ZrTi2N2O in I4mm, (110) surface, 10.9 Å film / DFT (PBEsol) / E<sub>vac</sub> − E<sub>F</sub> 2.5 eV
YLa (11-20) surface in P-6m2, no. 187, 8.9 Å film / DFT (PBE) (remark: doubtful: it includes the strain energy of another functional's geometry) / γ<sub>surf</sub> 0.8 J m⁻²
Nb<sub>4</sub>Li<sub>3</sub>NaN<sub>8</sub> in R-3m, no. 166 / MACE-MPA-0 (machine-learned potential) / G<sub>VRH</sub> 83.96 GPa / Young's modulus (Voigt–Reuss–Hill average) 207.9 GPa / C<sub>11</sub> 377.0 GPa / C<sub>12</sub> 108.5 GPa / C<sub>13</sub> 43.36 GPa / C<sub>33</sub> 166.2 GPa
PdPtGeSi in Pm / WC (remark: doubtful: it includes the strain energy of another functional's geometry) / excess enthalpy over a mechanical mixture of Pmc21 Pt<sub>2</sub>GeSi and Pmc21 Pd<sub>2</sub>GeSi -11.54 meV atom⁻¹
In5P2As3 in R3m / MACE-MPA-0+D3(BJ) (machine-learned potential) / frequency of the lowest Γ-point optical mode (negative values denote imaginary frequencies) 31.09 cm⁻¹
SnGeSeTe in R3m, no. 160 / PET-OMAD-S (machine-learned potential) / compression modulus 40 GPa
ZnCdS<sub>2</sub> (11-20) surface in R3m, no. 160, 7.9 Å film / DFT (LDA) / ionisation energy 6.3 eV
CoMgGeO<sub>4</sub> in Imma, no. 74, In<sub>Mg</sub>, 1 in 4 / hybrid DFT (HSE06) / theoretical largest E<sub>g</sub> near the Fermi energy 2.522 eV / theoretical ε(lowest unoccupied) − ε(highest occupied) 0.000 eV
clinopyroxene MgGeO3 in C2/c / DFT (PBE) / theoretical bandgap energy 2.5 eV [observed: MgGeO3 (Pbca): optical gap = 5.68 eV (polycrystal, 295 K, diffuse reflectance)]
CaSiGe in R3m / DFT (PBEsol) / C<sub>13</sub> 25.88 GPa / C<sub>33</sub> 125.8 GPa / C<sub>44</sub> 43.64 GPa / Voigt-Reuss-Hill Poisson ratio ν<sub>VRH</sub> 0.204 / longitudinal sound velocity v<sub>l</sub> (polycrystalline) 5.916 km s⁻¹ / transverse elastic wave velocity in the polycrystal 3.609 km s⁻¹
rhombohedral bismuth selenide in R-3m, no. 166 / GLLB-SC / electron effective mass m* 0.14 mₑ [observed: electron mass = 0.16 m_e (density-of-states, from transport, extrapolated to band edge)]
Pb3SeTe2 in P-3m1, (10-10) surface, 11.6 Å film / DFT (PBEsol) / γ<sub>surf</sub> 0.4 J m⁻²